DFT (PBEsol) run on Ba2LaAcO4Cl2 (space group Amm2, #38) finished: median ħω of optical transitions = 8.093 eV
HSE06 hybrid DFT run on ordered Pb2SnSe2.5Te0.5 (space group P3m1, #156), at 2 GPa finished: computed bandgap = 0.34 eV
r2SCAN meta-GGA run on Ba4Hf3Se10 (space group I4/mmm, #139) finished: mh* (harmonic average over directions) = 0.675 m0
r2SCAN meta-GGA run on Ag3Cu2NiSn2 (space group R3m, #160), at 16 GPa finished: lattice parameter a = 4.341 Å, unit-cell edge length c = 21.46 Å, crystal density = 10.62 g/cm3, mean nearest-neighbour distance = 2.561 Å, shortest Cu nearest-neighbour distance = 2.499 Å, longest Cu bond length in the first coordination shell = 3.135 Å
DFT (PBEsol) run on Ta3W2Al6 (space group Cmmm, #65) finished: enthalpy of formation = -0.09 eV atom⁻¹
DFT (PBEsol) run on KNbS3 (space group Amm2), -1.2% uniaxial strain along [001] (remark: doubtful: the k-mesh, or the interpolation on it, may be too coarse) finished: shortest Nb nearest-neighbour distance = 2.235 Å
DFT-LDA run on La2PbI2 (space group R-3m, #166) finished: strong-absorption edge at α = 10 × 10⁴ cm⁻¹ = 0.562 eV, reflectance (589 nm) = 27.41 %, real refractive index (589 nm) = 2.384, k (589 nm) = 1.298, real refractive index (193 nm) = 1.068, k (193 nm) = 1.795
Tersoff (force field) run on GeSi5 (space group C222, #21), +3% equibiaxial strain in (001) finished: average volume per atom = 21.0 Å3/atom
rev-vdW-DF2 run on SnF2O3S2 (space group P3121) finished: DOS near EF (about ±0.4 eV) = 0.101 states/eV per atom
r2SCAN meta-GGA run on strontium nickel niobate (space group P-3m1, #164) finished: average volume per atom = 12.7 Å3/atom
r2SCAN meta-GGA run on indium monosulfide (space group Pnnm, #58), uniaxially strained by +1.5% along [001] finished: computed minimum direct energy gap = 2.065 eV; vs observed: unstrained InS (orthorhombic, Pnnm): smallest direct gap = 2.58 eV (single crystal, 10 K, optical absorption)
DFT (PBEsol) run on FeCo8 (space group I4/mmm), -2% uniaxial strain along [110] finished: lattice parameter a = 7.337 Å, unit-cell edge length c = 3.501 Å, crystal density = 9.294 g/cm3, mean nearest-neighbour distance = 2.420 Å, shortest Co nearest-neighbour distance = 2.410 Å, longest Co bond length in the first coordination shell = 2.495 Å
optB88-vdW run on RbMgIrCl6 (space group P312) (remark: doubtful) finished: mh* (harmonic average over directions) = 3.304 m0
DFT (PBEsol) run on GaBP2 (space group P3m1, #156) finished: G_Hill = 71.55 GPa, Hill Young's modulus EH = 176.3 GPa, second-order elastic constant C11 = 195.1 GPa, second-order elastic constant C12 = 67.73 GPa, second-order elastic constant C13 = 41.38 GPa, second-order elastic constant C33 = 306.6 GPa
sX-LDA run on IrGe2 (space group Fm-3m, #225) finished: average volume per atom = 16.7 Å3/atom
DFT (PBEsol) run on In2AlBAs4 (space group Amm2) finished: average volume per atom = 22.8 Å3/atom
N12 run on AuRhS2 (space group P63/mmc, #194) finished: me* = 0.37 m0
HSE06 hybrid DFT run on Na9AsTe3 (space group Pm-3m, #221) finished: computed minimum direct energy gap = 1.306 eV
MACE-MPA-0 (machine-learned potential) run on Ti3Co3Si2Ge (space group P-6, #174) finished: average volume per atom = 13.2 Å3/atom
r2SCAN meta-GGA run on LiPd2Zn (space group Fm-3m, #225) finished: average volume per atom = 13.4 Å3/atom
r2SCAN+rVV10 run on Ca2TiSnO6 (space group Fm-3m), on the lattice of Pb2TiSnO6 finished: computed minimum direct energy gap = 3.456 eV
DFT (PBEsol) run on ordered RbPbAs0.5P0.5 (space group R3m, #160) finished: mh* (harmonic average over directions) = 0.410 m0
PET-OMat-S+D3(BJ) (machine-learned potential) run on Hf4Pd4TlInSb2 (space group I-4, #82) finished: compression modulus = 131 GPa
DFT (PBEsol) run on TaSiCSn (space group Pmm2, #25) finished: enthalpy of formation = 0.75 eV atom⁻¹